PdSn (space group P6/mmm) was studied in DFT (r2SCAN), where its volume equals 21 Å³/atom. Experimentally, PdSn (Pnma) has a volume of 18.74 Å³/atom (diffraction).
dehydroxylated pyrophyllite (Al2O11Si4) (space group P-1) was studied in DFT (LDA) (remark: doubtful: it includes the strain energy of another functional's geometry), where its formation energy equals -3.3 eV/atom.
Within DFT-PBEsol, BeHg3S2Se2 (space group R3m) is found to have a volume of 24 Å³/atom.
C2H8MgN2O4S2 (space group P21/c) (at 8 GPa) was studied in HSEsol, where its theoretical band gap equals 4.9 eV.
Co3NiSi8 (space group Cmmm) was studied in DFT (r2SCAN), where its volume equals 13 Å³/atom.
Co4SbSc5 (space group P4/mmm) (FM ordering) was studied in PBEsol+SOC, where its density of states within about 0.4 eV of the Fermi level equals 0.568 states/eV per atom, its largest spin moment on one atom equals 0.346 μB and its largest orbital moment on one atom, in size equals 0.013 μB.
Within hybrid DFT (HSE06), Ti2Fe3Al (space group P4/mmm) (+1% uniaxial strain along [001]) is found to have a density of states within about 0.2 eV of the Fermi level of 0.349 states/eV per atom.
Within hybrid DFT (HSE06), Ba5N2SSe (space group Cm) (cell parameters taken from Sr5N2SeS) is found to have a theoretical band gap of 1.4 eV.
Within HISS, AsNpS (space group P4/nmm) (remark: doubtful: the k-mesh, or the interpolation on it, may be too coarse) is found to have a magnetic moment of 1.2 μB/atom.
Within DFT (r2SCAN), NbWCo10 (space group P312) (at 3 GPa) is found to have a magnetic moment of 1.1 μB/atom.
Co2Ga2HfIr2Ti (space group P-4m2) was studied in DFT-PBEsol, where its magnetic moment equals 0.2 μB/atom.
Al2AsGa2Sb3 (space group Pmm2) (Pmm2-type ordering) was studied in PET-OMAD-S (machine-learned potential), where its volume equals 27 Å³/atom.
Within DFT-PBEsol, CSe2Ti6 (space group C2/m) is found to have a volume of 14 Å³/atom.
Mg3MnO4 (space group Pmmm) (under biaxial strain of +0.8% in the (010) plane) was studied in rigid-ion Morse (force field), where its energy relative to the unstrained cell equals 1.160 meV/atom and its mean in-plane stress, positive in tension equals 2.313 GPa.
NpSi3 (space group P4/mmm) (+2.4% biaxial strain in the (001) plane, other dimensions held) was studied in PBEsol+SOC, where its magnetic moment equals 0.0 μB/atom.
Within HSE06+D3, Zr2TiPtS8 (space group P2/m) (+1.2% uniaxial strain along [010]) is found to have a lattice constant a of 6.130 Å, a lattice constant b of 3.603 Å, a lattice constant c of 11.61 Å, a density of 4.417 g/cm³, a mean distance to the nearest neighbour of 2.471 Å and a shortest distance from Ti to its first shell of neighbours of 2.454 Å.
CsPo (space group Fm-3m) was studied in DFT-PBEsol, where its formation energy equals -0.2 eV/atom.
wurtzite OZn (space group P6_3mc) (sheared by +1.5% between the [11-20] and [1-100] axes) was studied in TPSSh, where its theoretical band gap equals 1.7 eV. In the lab, unstrained OZn (P63mc) shows a band gap of 3.2 eV (300 K).
K3SeTaTe3 (space group R3m) (uniaxial strain ∥ [0001]: +1%) was studied in hybrid DFT (HSE06), where its volume equals 39 Å³/atom.
Ga5Hg2InSr2 (space group C2) was studied in BLYP, where its density of states within about 0.2 eV of the Fermi level equals 0.358 states/eV per atom.
Within rev-vdW-DF2, Pd3Sc2Y (space group P4/mmm) is found to have a density of states within about 0.2 eV of the Fermi level of 0.693 states/eV per atom.
GeO8Zn6 (space group Fm-3m) (6 GPa) was studied in AM05, where its volume equals 13 Å³/atom.
Within r2SCAN+D3(BJ), C8H6BrN3O2 (space group P-1) (under biaxial strain of -2.4% in the (001) plane) is found to have a theoretical smallest direct gap of 3.259 eV.
Bi2GaPb (space group Fm-3m) was studied in hybrid DFT (HSE06), where its formation energy equals 0.2 eV/atom.